Q: What does PET-OMat-S (machine-learned potential) give for rhombohedral WMn in R3̄m, No. 166 (remark: not the ground state)?
A: The volume is 14.0 Å³/atom.

Task: estimate the MACE-MPA-0 (machine-learned potential) result for In2CuSn in Fm-3m.
Answer: volume 23.6 Å³/atom

Task: estimate the SevenNet-l3i5 (machine-learned potential) result for orthorhombic WTi₂VSi₄ in Pmm2, No. 25 (remark: doubtful: it relaxed to a cell whose proportions differ from the given one's by over 8%).
Answer: volume 14.3 Å³/atom

Q: What does LDA give for rhombohedral CdHgSeTe in R3m, No. 160 (+0.5% [0001] uniaxial strain)?
A: The volume is 30.8 Å³/atom.

Task: estimate the PBEsol result for tetragonal Mg₆AuCu in P4/mmm, No. 123.
Answer: volume 18.5 Å³/atom

Task: estimate the PBEsol result for rhombohedral TiBiFe₂O₆ in R3, No. 146 (remark: not the ground state).
Answer: volume 11.5 Å³/atom

Task: estimate the r2SCAN result for half-Heusler YPtSb.
Answer: volume 23.8 Å³/atom
Experimentally, YPtSb (F-43m) has a volume of 23.05 Å³/atom (diffraction).

Task: estimate the PBEsol result for tetragonal CsLaMoO₅ in P4/nmm, No. 129 (at 6 GPa).
Answer: volume 16.2 Å³/atom

Task: estimate the rigid-ion Morse (force field) result for tetragonal CaTiO₃ (-1.2% biaxial strain parallel to (001)).
Answer: volume 11.1 Å³/atom
Experimentally, unstrained CaTiO3 (I4/mcm) has a volume of 11.76 Å³/atom (298 K, diffraction).

Q: What does EAM (force field) give for AlAg in C2/m (+1% biaxial strain in the (100) plane)?
A: The volume is 16.9 Å³/atom.
When unstrained AlAg (R-3m) is measured, the volume is 17.18 Å³/atom (diffraction).

Task: estimate the LDA result for rhombohedral Ni₂Al₅ in R3̄m, No. 166 (-0.8% biaxial strain parallel to (0001)).
Answer: volume 13.4 Å³/atom

Task: estimate the PBE result for rhombohedral Pb₃Cd₂S₃Se₂ in R3m, No. 160.
Answer: volume 25.5 Å³/atom

Q: What does PBE+D3(BJ) give for CuAu-I-type Ga₂AsSb (+1% biaxial strain parallel to (001))?
A: The volume is 26.3 Å³/atom.

Q: What does PBEsol give for AuCu3-type ScIn₃ in Pm3̄m, No. 221?
A: The volume is 22.1 Å³/atom.
In the lab, it shows a volume of 22.18 Å³/atom (diffraction).

Q: What does PBE give for chalcopyrite AgGaS2 in I-42d (+1% biaxial strain in the (001) plane)?
A: The volume is 22.2 Å³/atom.
In the lab, unstrained AgGaS2 (I-42d) shows a volume of 21.15 Å³/atom (diffraction).

Task: estimate the PBE result for monoclinic CdCo₃O₄ in Pm, No. 6 (remark: not the ground state).
Answer: volume 13.0 Å³/atom

Task: estimate the PET-MAD-S 1.6 (machine-learned potential) result for tetragonal Ba₂MgCl₄I₂ in I4/mmm, No. 139.
Answer: volume 37.1 Å³/atom

Task: estimate the AM05 result for Ga2AlAs3 in Imm2 (+4.5% biaxial strain in the (001) plane).
Answer: volume 23.9 Å³/atom

Task: estimate the PBEsol result for trigonal Cu₂GaAlO₄ in P3̄m1, No. 164 (+2% biaxial strain parallel to (0001)).
Answer: volume 10.9 Å³/atom

Task: estimate the PBEsol result for monoclinic Sc₃InN₄ in P2₁/m, No. 11.
Answer: volume 11.5 Å³/atom

Task: estimate the PET-OMat-S (machine-learned potential) result for hexagonal GaSc₅N₆ in P6̄m2, No. 187 (+1.5% [0001] uniaxial strain).
Answer: volume 13.4 Å³/atom

Task: estimate the PBE result for Ga2AlAs2Sb in Cm.
Answer: volume 25.6 Å³/atom

Task: estimate the Stillinger-Weber (force field) result for 15R-ZnS.
Answer: volume 19.7 Å³/atom
Experimentally, it has a volume of 19.85 Å³/atom (15-layer polytype, diffraction).

Task: estimate the PBEsol result for hexagonal LaGdRu₆Sn₄ in P6/mmm, No. 191.
Answer: volume 19.4 Å³/atom